DFT results

With HSE06, we obtain for IrPt$_{2}$Sn (No. 123) a formation enthalpy of -0.36 eV/atom. With LDA, we obtain for O1-nickel(IV) oxide (remark: doubtful: it relaxed to a cell whose proportions differ from the given one's by over 8%) a lowest optical phonon frequency at Γ (imaginary shown as negative) of 512.7 cm⁻¹. Calculations on Ti3S3Se2Te (P3m1) (on the lattice of Mo3S3Se2Te) with TASK yield an electronic density of states near the Fermi level (within about 0.2 eV) of 0.498 states/eV per atom. Calculations on V$_{2}$TaNbC$_{4}$ (No. 25) with MACE-MPA-0 (machine-learned potential) yield a modulus of rigidity (Hill average) of 182.9 GPa, a Young's modulus (Voigt–Reuss–Hill average) of 460.2 GPa, a ν$_{VRH}$ of 0.258, a longitudinal acoustic velocity (polycrystalline average) of 8.076 km s⁻¹, a speed of sound (shear waves, polycrystal) of 4.611 km s⁻¹ and a Θ$_{D}$ (elastic) of 702.8 K. Calculations on W$_{2}$AlC (No. 194) (ε$_{biax}$ = -1.5% in the (10$\bar{1}$0) plane) with PET-MAD-S 1.6 (machine-learned potential) yield a ΔE vs. the undeformed cell of 7.823 meV atom⁻¹ and an average in-plane stress (σ$_{xx}$ + σ$_{yy}$)/2 (tensile > 0) of -6.354 GPa. With r²SCAN, we obtain for ScAl$_{2}$N$_{3}$ (No. 119) (uniaxially strained by +2% along [001], zero transverse strain) a ΔE vs. the undeformed cell of 3.565 meV atom⁻¹ and a σ$_{uniaxial}$ (tensile > 0) of 5.165 GPa. With PBEsol, we obtain for KRbSrZn$_{2}$Se$_{4}$ (No. 8) a speed of sound (shear waves, polycrystal) of 1.784 km s⁻¹ and a Θ$_{D}$ (elastic) of 193.9 K. With HSE06, we obtain for TiCrRu₄Ir₂ (#65) an electronic density of states near the Fermi level (within about 0.4 eV) of 0.711 states/eV per atom and a highest Gamma-point phonon wavenumber of the calculated cell of 250.7 cm⁻¹. Calculations on AgHg2InSe4 (I-42m) (-2% biaxial strain in the (001) plane) with PET-MAD-S 1.6 (machine-learned potential) yield a ΔE vs. the undeformed cell of 2.338 meV atom⁻¹ and an average in-plane stress (σ$_{xx}$ + σ$_{yy}$)/2 (tensile > 0) of -0.653 GPa. With PET-MAD-S 1.6 (machine-learned potential), we obtain for K4CdAs2 (R-3m) (at 4 GPa) a volume per atom of 32.2 Å³/atom. In experiments on K4CdAs2 (R-3m) at ambient pressure, the volume is 38.42 Å³/atom (diffraction). With r²SCAN, we obtain for Sc2Se2Te (Immm) a volume per atom of 27.1 Å³/atom. Calculations on Li$_{3}$AuCl$_{4}$ (No. 160) with r²SCAN yield an effective mass of electrons of 0.73 m0. Calculations on PtNi$_{3}$ (No. 166) (+3% shear, axes [1$\bar{1}$00] and [0001]) with PET-OMat-S (machine-learned potential) yield a lowest optical phonon frequency at Γ (imaginary shown as negative) of 67.26 cm⁻¹. Calculations on caesium lead bromide (No. 167) (ε$_{biax}$ = +3% in the (0001) plane, all other strains zero) with GW (G0W0@r²SCAN) yield a calculated band gap of 3.49 eV. Calculations on Cd$_{4}$SSe$_{2}$Te (No. 160) with HISS yield a calculated band gap of 0.00 eV. With PET-OMat-S (machine-learned potential), we obtain for ZrRuSi$_{2}$ (No. 166) a volume per atom of 15.9 Å³/atom. With BEEF-vdW, we obtain for Sn$_{6}$SiC (No. 156) (ε$_{biax}$ = +1.5% in the (0001) plane) a volume per atom of 30.6 Å³/atom. Calculations on L12 Ni$_{3}$In (-2.4% uniaxial strain parallel to [001]) with r²SCAN yield a theoretical density of 9.594 g/cc, an average nearest-neighbour interatomic distance of 2.597 angstrom, a min. In–1NN distance of 2.597 angstrom, a longest In bond length in the first coordination shell of 2.641 angstrom and a mean ε$_{trans}$ of 0.967 %. With GFN1-xTB (tight binding), we obtain for InGaAlP$_{3}$ (No. 156) (ε$_{biax}$ = +1% in the (0001) plane) a volume per atom of 23.5 Å³/atom. With SevenNet-0 (machine-learned potential), we obtain for Ag8SF6 (R-3) a volume per atom of 16.9 Å³/atom. With r²SCAN, we obtain for Zn$_{3}$InSnSe$_{2}$ (No. 166) a volume per atom of 20.5 Å³/atom. Calculations on BaRuPb$_{2}$O$_{6}$ (No. 148) (keeping the CaRuPb$_{2}$O$_{6}$ lattice) with HISS yield a calculated band gap of 0.00 eV. Calculations on RhPdZnAl (No. 99) with PET-OMat-S (machine-learned potential) yield an elastic constant C$_{44}$ of 86.53 GPa, a ν$_{VRH}$ of 0.328, a longitudinal acoustic velocity (polycrystalline average) of 5.191 km s⁻¹, a speed of sound (shear waves, polycrystal) of 2.628 km s⁻¹ and a Θ$_{D}$ (elastic) of 363.8 K. Calculations on A15 trichromium silicide (ε$_{biax}$ = -2.4% in the (001) plane) with PBEsol yield a lowest optical phonon frequency at Γ (imaginary shown as negative) of 225.2 cm⁻¹. Calculations on Sc$_{2}$FeRu (No. 123) with LDA yield a magnetic moment of 0.21 μB/atom. With r²SCAN, we obtain for HfSnSi$_{2}$O$_{8}$ (No. 119) a length of lattice vector a of 6.538 angstrom, a c-axis length of 6.006 angstrom, a theoretical density of 6.226 g/cc and an average nearest-neighbour interatomic distance of 1.705 angstrom. With HSE06+D3(BJ), we obtain for Hf$_{3}$Zr$_{2}$S$_{6}$Se$_{4}$ (No. 156) (at p = 0.5 GPa) a volume per atom of 22.0 Å³/atom. With r²SCAN, we obtain for MgCd3S3Se (P3m1) (+2.4% biaxial strain in the (0001) plane) a lowest optical phonon frequency at Γ (imaginary shown as negative) of 34.43 cm⁻¹, an average electronic part of the relative permittivity of 5.162 and a directionally averaged long-wavelength refractive index of 2.272. With LDA, we obtain for Li$_{2}$Nb$_{2}$Se$_{3}$Te (No. 156) a formation enthalpy of -1.05 eV/atom. With r²SCAN+SOC, we obtain for Pd$_{4}$Mg$_{3}$Al (No. 139) a formation enthalpy of -0.78 eV/atom. Calculations on GaScIn$_{2}$N$_{4}$ (No. 8) (ε$_{biax}$ = +2% in the (100) plane) with PBEsol (remark: without LO-TO splitting) yield an ω$_{max}$(Γ) of 574 cm⁻¹. With HSE06, we obtain for Na$_{2}$CuBi (No. 63) a calculated E$_{g}$^dir of 1.038 eV.